At the r2SCAN level, LaMo3N5 (Pm) shows an atomic volume of 12.3 A^3/atom.
According to r2SCAN, Ho2Rh3Ge5 (Ibam) has a crystal density of 9.46 g cm⁻³, a decomposition energy (negative if stable) of 4 meV/atom and an electronic DOS g(E_F) of 0.42 per eV per atom.
According to r2SCAN+rVV10, Al1 Bi1 V3 (Pm, no. 6) has a largest atomic magnetic moment of 2.07 μ_B, a magnetic polarization J of 0.00 T and an absolute DOS spin polarization at E_F of 0.00 %.
According to the RPA on the spins' coupling (on r2SCAN+U's orbitals), Cu3 Mo2 O9 (P1̄, no. 2) has a RPA ferromagnetic stabilization energy of -7 meV per magnetic atom.
According to r2SCAN, Be4 Co1 Ni3 (Cmmm, no. 65) has a crystal density of 6.56 g cm⁻³, a decomposition energy (negative if stable) of -4 meV/atom, an atomization energy per atom of 4.66 eV/atom and an electronic DOS g(E_F) of 0.16 per eV per atom.
According to r2SCAN, O4 Rh1 Zn2 (Imma, no. 74) has a weight loss as zinc in the first decomposition step of 43.9 %.
At the r2SCAN level, Mg2Fe2SnRu2O12 (C2/m) shows a net magnetization of 0.00 μ_B/atom.
According to r2SCAN+DMFT at 600 K with J = 0.6 eV and a fixed double counting, paramagnetic, Fe5Ni5Si6 (Amm2) (j: 0.6, double counting: fixed, bands: r2scan, kelvin: 600) has a paramagnetic DMFT band gap of 0.0 eV, a maximum persistent local magnetic moment along one axis in the paramagnetic state (DMFT) of 0.63 μ_B and a highest DMFT-calculated instantaneous local moment along the quantization axis of 1.75 μ_B.
At the r2SCAN+U level, CoPd2ZrO6 (C2/c) shows an atomic volume of 11.5 A^3/atom.
At the r2SCAN level, CaNb6Ga (P4/nmm) shows a net magnetization of 0.00 μ_B/atom.
According to r2SCAN, the (001) surface of CuV8O20 (C2) has a surface energy of 0.02 J/m².
According to the learned potential PET-MAD, at its own relaxed structure and not DFT's, Sc2O3 (C2/m) has a volume after relaxation with a machine learning potential of 12.03 A^3/atom, a formation energy from a machine learning potential at its own optimized geometries of -3.800 eV/atom and a MLIP energy above competing phases (MLIP-relaxed structures) of 78 meV/atom. In the lab, Sc2O3 (Ia-3) shows a volume of 11.96 Å³/atom (diffraction) and a formation enthalpy of -1906.7 kJ/mol (298 K).